First-principles data

Task: estimate the r²SCAN result for AgKO$_6$P$_2$ (P2$_1$/c).
Answer: atomic volume 14.8 Å3/atom
Experiment gives it a volume of 14.85 Å³/atom (diffraction).

Q: What does r²SCAN give for InSr$_3$Zn$_2$ (P4/mmm)?
A: The atomic volume is 30.7 Å3/atom.

Q: What does r²SCAN give for In$_4$Ni$_3$ (C2/m)?
A: The atomic volume is 17.9 Å3/atom.

Task: estimate the r2SCAN+rVV10 result for SnGeS4 (C2/m).
Answer: atomic volume 21.5 Å3/atom

Task: estimate the r²SCAN result for HfRu$_2$Si (Fm$\bar{3}$m).
Answer: atomic volume 14.5 Å3/atom

Task: estimate the r²SCAN result for Ag$_3$S$_8$V$_4$ (Cm).
Answer: atomic volume 18.7 Å3/atom

Task: estimate the r²SCAN result for Cs$_5$F$_8$Rb$_3$ (R$\bar{3}$m).
Answer: atomic volume 25.4 Å3/atom

Task: estimate the r2SCAN+rVV10 result for CeLiNaSe$_3$ (P2$_1$/m).
Answer: atomic volume 24.3 Å3/atom

Task: estimate the r²SCAN result for CoMnTaTi (F$\bar{4}$3m).
Answer: atomic volume 13.7 Å3/atom

Q: What does r²SCAN give for SrAlF5 (I4/m)?
A: The atomic volume is 12.7 Å3/atom.
In the lab, SrAlF5 (P21/c) shows a volume of 12.76 Å³/atom (295 K, diffraction).

Q: What does r²SCAN give for Ag$_6$Au$_2$In (C2/c)?
A: The atomic volume is 18.0 Å3/atom.

Q: What does r²SCAN give for CeCsO$_8$Se$_2$ (P$\bar{3}$)?
A: The atomic volume is 20.3 Å3/atom.

Task: estimate the r²SCAN result for La2Rh4GaP3 (P-4m2).
Answer: atomic volume 17.2 Å3/atom

Task: estimate the r²SCAN result for Rb3Ca2HgF9 (P-3m1).
Answer: atomic volume 18.0 Å3/atom

Q: What does r2SCAN+rVV10 give for C5H11NNiO7S (P21)?
A: The atomic volume is 8.9 Å3/atom.
Experiment gives C5H11NNiO7S (P21) a volume of 9.33 Å³/atom (293 K, diffraction).

Task: estimate the r²SCAN result for Ge$_{14}$P$_3$Si$_{15}$ (P1).
Answer: atomic volume 21.0 Å3/atom

Task: estimate the r2SCAN+rVV10 result for F$_3$Ge$_2$I (C222$_1$).
Answer: atomic volume 20.2 Å3/atom

Q: What does r2SCAN+rVV10 give for Sc4BiSb2Te (P2/m)?
A: The atomic volume is 25.5 Å3/atom.

Task: estimate the r2SCAN+rVV10 result for Bi$_3$InNa$_4$Te$_8$ (R$\bar{3}$m).
Answer: atomic volume 31.6 Å3/atom

Q: What does r²SCAN give for Ce3Y2ThS6 (C2/m)?
A: The atomic volume is 23.1 Å3/atom.

Task: estimate the r²SCAN result for AgSnZr (Pnma).
Answer: atomic volume 20.8 Å3/atom

Task: estimate the r²SCAN result for MoPt2GeSi2 (Pmc21).
Answer: atomic volume 15.1 Å3/atom

Q: What does r²SCAN give for MgSc$_3$ (P4/mmm)?
A: The atomic volume is 24.4 Å3/atom.

Q: What does r²SCAN give for BaSr5Au6 (Cmmm)?
A: The atomic volume is 28.3 Å3/atom.

Task: estimate the r2SCAN+U+rVV10 result for Br$_8$CdFe$_2$ (C2/m).
Answer: atomic volume 31.0 Å3/atom

Q: What does r2SCAN+rVV10 give for CeCsS$_3$ (C2/m)?
A: The atomic volume is 30.1 Å3/atom.

Q: What does r²SCAN give for TaRu (Cmmm)?
A: The atomic volume is 15.7 Å3/atom.
Measurements on TaRu (P4/mmm) find a volume of 15.37 Å³/atom (diffraction).

Task: estimate the r2SCAN+rVV10 result for CaCl$_2$I$_2$K$_2$ (I4/mmm).
Answer: atomic volume 35.6 Å3/atom

Task: estimate the r²SCAN result for LaIO5 (C2/c).
Answer: atomic volume 15.3 Å3/atom

Task: estimate the r²SCAN result for Al$_3$Ca$_2$Zn$_2$ (C2/m).
Answer: atomic volume 20.6 Å3/atom

Q: What does r2SCAN+rVV10 give for C$_{12}$H$_{32}$S$_2$Si$_4$ (P$\bar{1}$)?
A: The atomic volume is 9.8 Å3/atom.

Q: What does r²SCAN give for CeZn2Ga2 (I4/mmm)?
A: The atomic volume is 19.0 Å3/atom.